Calculated properties

Within HSE06+D3, carbon bisulfide (CS<sub>2</sub>) [Cmce] (at a pressure of 0.5 GPa) is found to have a volume of 26.7 Å³/atom. Measurements on TiS (P63/mmc) find a volume of 15.18 Å³/atom (diffraction). titanium monosulphide (TiS) [P6<sub>3</sub>/mmc] was studied in MS-PBEl, where its volume equals 14.9 Å³/atom. Hf<sub>5</sub>C<sub>4</sub>O [R-3m] was studied in SevenNet-l3i5 (machine-learned potential), where its volume equals 12.5 Å³/atom. Within SevenNet-l3i5 (machine-learned potential), Ba<sub>3</sub>In<sub>4</sub>O<sub>9</sub> [R32] is found to have a volume of 16.1 Å³/atom. Within BEEF-vdW, Fe<sub>6</sub>GaCd [P4/mmm] is found to have a volume of 13.2 Å³/atom. Co<sub>4</sub>InNi [P-6m2] was studied in LDA, where its volume equals 11.8 Å³/atom. In the lab, NaHO (P21/m) shows a volume of 10.98 Å³/atom (diffraction). monoclinic NaHO was studied in HSE, where its volume equals 11.0 Å³/atom. Within r2SCAN+D3(BJ)-ATM, NaLi2AgI4 [Ama2] is found to have a volume of 35.2 Å³/atom. Experimentally, unstrained BaCu2O2 (I41/amd) has a volume of 16.48 Å³/atom (diffraction). Within r²SCAN, BaCu2O2 [I41/amd] (+2% uniaxial strain along [001]) is found to have a volume of 16.5 Å³/atom. In the lab, C4H6N4O3S2 (P-1) shows a volume of 10.81 Å³/atom (100 K, diffraction). C4H6N4O3S2 [P-1] was studied in r2SCAN+D3(BJ), where its volume equals 10.5 Å³/atom. BaGaCuS<sub>3</sub> [Cmcm] was studied in r²SCAN, where its volume equals 20.7 Å³/atom. 1:2 ordered perovskite barium cobalt niobate was studied in PET-OMat-S (machine-learned potential), where its volume equals 14.2 Å³/atom.